Calculated properties

DFT-PBEsol gives Tl3H2Br [Immm] (at 1.5 GPa) (remark: doubtful) a unit cell dimension a of 3.459 Å, a unit cell dimension c of 12.22 Å and an average nearest-neighbour interatomic distance of 2.478 Å. DFT-HSE06 predicts that KMgZnBO3Br2 [R3] has a unit cell dimension a of 4.973 Å, a unit cell dimension c of 29.14 Å, a crystallographic density Dx of 2.773 g/cm^3 and an average nearest-neighbour interatomic distance of 1.961 Å. DFT-r2SCAN gives Hf2GaC [No. 194] a unit cell dimension a of 3.280 Å, a unit cell dimension c of 13.91 Å, a crystallographic density Dx of 11.24 g/cm^3 and an average nearest-neighbour interatomic distance of 2.432 Å. DFT-r2SCAN gives Sr3BSbO3 [No. 194] a unit cell dimension a of 5.345 Å, a unit cell dimension c of 13.67 Å, a crystallographic density Dx of 4.354 g/cm^3 and an average nearest-neighbour interatomic distance of 2.091 Å. DFT-r2SCAN predicts that TiNbC [No. 160] has a unit cell dimension a of 3.114 Å, a unit cell dimension c of 14.65 Å, a crystallographic density Dx of 6.186 g/cm^3 and an average nearest-neighbour interatomic distance of 2.133 Å. In the lab, MoTe2 (P63/mmc) shows a = 3.517 Å (2H) and a density of 7.7 g/cm³ (hexagonal, 298 K). r²SCAN+rVV10 predicts that 2H-MoTe2 [P63/mmc] has a unit cell dimension a of 3.542 Å, a unit cell dimension c of 14.18 Å, a crystallographic density Dx of 7.568 g/cm^3, an average nearest-neighbour interatomic distance of 2.721 Å and a Mo–neighbour distance averaged over the 6 closest atoms of 2.721 Å. DFT-r2SCAN gives ScNbGe [No. 129] a unit cell dimension a of 3.919 Å, a unit cell dimension c of 7.417 Å, a crystallographic density Dx of 6.138 g/cm^3, an average nearest-neighbour interatomic distance of 2.797 Å and a Ge–neighbour distance averaged over the 9 closest atoms of 2.814 Å. Experiment gives ScRu (Pm-3m) a = 3.203 Å (diffraction) and a density of 7.4 g/cm³ (B2). DFT-PBEsol predicts that B2 ScRu [No. 221] has a unit cell dimension a of 3.169 Å, a crystallographic density Dx of 7.618 g/cm^3, an average nearest-neighbour interatomic distance of 2.745 Å and a Ru–neighbour distance averaged over the 8 closest atoms of 2.745 Å. DFT-r2SCAN gives ordered ZrTa0.5Nb0.5Ge [No. 71] (biaxial ε∥ = -1.5%, (001) plane) a unit cell dimension a of 3.785 Å, a b-axis lattice constant of 3.837 Å, a unit cell dimension c of 15.05 Å, a crystallographic density Dx of 9.142 g/cm^3, an average nearest-neighbour interatomic distance of 2.746 Å and a minimum first-shell coordination distance d_min of Nb of 2.695 Å. DFT-HSE06 gives Cd2GeSe4 [No. 82] a unit cell dimension a of 5.753 Å, a unit cell dimension c of 11.60 Å, a crystallographic density Dx of 5.308 g/cm^3 and an average nearest-neighbour interatomic distance of 2.460 Å. DFT-r2SCAN predicts that La2ZnGa3Al4 [No. 115] has a unit cell dimension a of 4.367 Å, a unit cell dimension c of 10.64 Å, a crystallographic density Dx of 5.400 g/cm^3 and an average nearest-neighbour interatomic distance of 2.711 Å. Experimentally, SnS2 (P-3m1) has a = 3.645 Å (CdI2 type (C6)) and a density of 4.5 g/cm³ (hexagonal). r²SCAN+D3(BJ) gives 2H-SnS2 [P-3m1] a unit cell dimension a of 3.658 Å, a unit cell dimension c of 5.945 Å, a crystallographic density Dx of 4.406 g/cm^3, an average nearest-neighbour interatomic distance of 2.569 Å and a Sn–neighbour distance averaged over the 6 closest atoms of 2.569 Å. Experiment gives MgSiP2 (I-42d) a = 5.718 Å (chalcopyrite, 298 K) and a density of 2.3 g/cm³ (chalcopyrite, 298 K, X-ray). DFT-r2SCAN gives chalcopyrite magnesium silicon phosphide a unit cell dimension a of 5.713 Å, a unit cell dimension c of 10.18 Å, a crystallographic density Dx of 2.284 g/cm^3, an average nearest-neighbour interatomic distance of 2.323 Å, a minimum first-shell coordination distance d_min of P of 2.250 Å and a longest P bond length in the first coordination shell of 2.250 Å. DFT-r2SCAN gives TiAsTe [No. 12] a unit cell dimension a of 6.380 Å, a b-axis lattice constant of 12.86 Å, a unit cell dimension c of 3.595 Å, a crystallographic density Dx of 6.825 g/cm^3, an average nearest-neighbour interatomic distance of 2.720 Å and a Te–neighbour distance averaged over the 4 closest atoms of 2.870 Å. DFT-r2SCAN gives CrRh [Pmma] (at 4 GPa) a unit cell dimension a of 4.138 Å, a b-axis lattice constant of 2.627 Å, a unit cell dimension c of 4.558 Å, a crystallographic density Dx of 10.38 g/cm^3, an average nearest-neighbour interatomic distance of 2.542 Å and a minimum first-shell coordination distance d_min of Cr of 2.535 Å. DFT-r2SCAN gives Cd4SnSe5 [No. 139] (uniaxial strain ε = -1% along [110]) a unit cell dimension a of 4.052 Å, a unit cell dimension c of 28.81 Å, a crystallographic density Dx of 6.763 g/cm^3, an average nearest-neighbour interatomic distance of 2.829 Å, a minimum first-shell coordination distance d_min of Sn of 2.846 Å and a longest Sn bond length in the first coordination shell of 2.941 Å. DFT-r2SCAN gives ordered TaSi1.5Ge0.5C2 [No. 160] (at a pressure of 6 GPa) a unit cell dimension a of 3.218 Å, a unit cell dimension c of 43.78 Å, a crystallographic density Dx of 7.189 g/cm^3, an average nearest-neighbour interatomic distance of 1.959 Å and a Ta-site bond length averaged over the 4 nearest neighbours of 2.081 Å. DFT-r2SCAN predicts that MgScNS [P4/mmm] has a unit cell dimension a of 3.351 Å, a unit cell dimension c of 5.108 Å, a crystallographic density Dx of 3.338 g/cm^3 and an average nearest-neighbour interatomic distance of 2.370 Å. DFT-r2SCAN predicts that Ba2PtAl2 [No. 166] has a unit cell dimension a of 4.317 Å, a unit cell dimension c of 30.80 Å, a crystallographic density Dx of 5.248 g/cm^3 and an average nearest-neighbour interatomic distance of 2.917 Å. DFT-r2SCAN gives ordered ZnSe0.5Te0.5 [No. 156] (at a pressure of 0.5 GPa) a unit cell dimension a of 4.150 Å, a unit cell dimension c of 20.44 Å, a crystallographic density Dx of 5.511 g/cm^3 and an average nearest-neighbour interatomic distance of 2.516 Å. DFT-r2SCAN predicts that Ca6InGaO2 [Fm-3m] (at 2 GPa) has a unit cell dimension a of 9.523 Å, a crystallographic density Dx of 3.515 g/cm^3, an average nearest-neighbour interatomic distance of 2.578 Å, a minimum first-shell coordination distance d_min of Ca of 2.381 Å, a longest Ca bond length in the first coordination shell of 2.381 Å and a volume change of -3.325 %. r²SCAN+D3(BJ) gives C4O6 [No. 14] (at a pressure of 4 GPa) a unit cell dimension a of 4.474 Å, a b-axis lattice constant of 5.458 Å, a unit cell dimension c of 8.598 Å, a crystallographic density Dx of 2.513 g/cm^3, an average nearest-neighbour interatomic distance of 1.276 Å and a minimum first-shell coordination distance d_min of O of 1.188 Å. DFT-r2SCAN gives TiNbZn2 [P4/mmm] a unit cell dimension a of 3.980 Å, a unit cell dimension c of 3.905 Å, a crystallographic density Dx of 7.288 g/cm^3, an average nearest-neighbour interatomic distance of 2.788 Å, a minimum first-shell coordination distance d_min of Ti of 2.788 Å and a longest Ti bond length in the first coordination shell of 2.815 Å. When Ga2Te5 (I4/m) is measured, a = 7.913, c = 6.848 Å (tetragonal) and the density is 5.85 g/cm³ (tetragonal). DFT-r2SCAN gives digallium pentatelluride [No. 87] a unit cell dimension a of 8.143 Å, a unit cell dimension c of 6.918 Å, a crystallographic density Dx of 5.630 g/cm^3, an average nearest-neighbour interatomic distance of 2.707 Å and a Ga–neighbour distance averaged over the 4 closest atoms of 2.652 Å. DFT-r2SCAN gives Pd2Ni4ZnCd5 [I4/mmm] (at 6 GPa) a unit cell dimension a of 4.138 Å, a unit cell dimension c of 20.07 Å, a crystallographic density Dx of 10.39 g/cm^3, an average nearest-neighbour interatomic distance of 2.622 Å, a minimum first-shell coordination distance d_min of Cd of 2.540 Å and a longest Cd bond length in the first coordination shell of 3.163 Å. In experiments on CsPbBr3 (orthorhombic, Pnma), the density is 4.87 g/cm³ (300 K). DFT-HSE06 predicts that cesium lead bromide [No. 63] has a unit cell dimension a of 4.538 Å, a b-axis lattice constant of 15.25 Å, a unit cell dimension c of 11.52 Å, a crystallographic density Dx of 4.830 g/cm^3, an average nearest-neighbour interatomic distance of 3.165 Å and a Br–neighbour distance averaged over the 2 closest atoms of 3.056 Å. DFT-r2SCAN predicts that ordered Cd0.2Hg0.8Se0.2Te0.8 [No. 160] (biaxial ε∥ = +4.5%, (11-20) plane) has a unit cell dimension a of 4.712 Å, a unit cell dimension c of 58.61 Å, a crystallographic density Dx of 6.943 g/cm^3, an average nearest-neighbour interatomic distance of 2.829 Å, a minimum first-shell coordination distance d_min of Hg of 2.759 Å and a longest Hg bond length in the first coordination shell of 2.918 Å. DFT-PBEsol predicts that YGeBi [No. 63] has a unit cell dimension a of 4.436 Å, a b-axis lattice constant of 16.16 Å, a unit cell dimension c of 4.130 Å, a crystallographic density Dx of 8.311 g/cm^3 and an average nearest-neighbour interatomic distance of 2.930 Å. DFT-HSE06 gives Cd2Zn2Se3Te [C2] a unit cell dimension a of 13.35 Å, a b-axis lattice constant of 6.046 Å, a unit cell dimension c of 6.052 Å, a crystallographic density Dx of 5.468 g/cm^3, an average nearest-neighbour interatomic distance of 2.546 Å and a ∠(a, c) of the conventional cell of 116.5 °. DFT-r2SCAN predicts that MgGa2Se2Te2 [No. 5] has a unit cell dimension a of 8.369 Å, a b-axis lattice constant of 11.22 Å, a unit cell dimension c of 5.942 Å, a crystallographic density Dx of 4.700 g/cm^3, an average nearest-neighbour interatomic distance of 2.513 Å and a ∠(a, c) of the conventional cell of 133.1 °. DFT-HSE06 predicts that MgCd2S2Se [No. 44] (at a pressure of 3 GPa) has a unit cell dimension a of 4.111 Å, a b-axis lattice constant of 4.121 Å, a unit cell dimension c of 17.33 Å, a crystallographic density Dx of 4.437 g/cm^3, an average nearest-neighbour interatomic distance of 2.485 Å and a minimum first-shell coordination distance d_min of Cd of 2.511 Å. DFT-HSE06 gives Pb4Cd2S3Se3 [C2/m] (+1.5% uniaxial strain along [010]) a unit cell dimension a of 7.260 Å, a b-axis lattice constant of 12.70 Å, a unit cell dimension c of 7.263 Å, a crystallographic density Dx of 7.376 g/cm^3, an average nearest-neighbour interatomic distance of 2.842 Å and a minimum first-shell coordination distance d_min of Pb of 2.911 Å.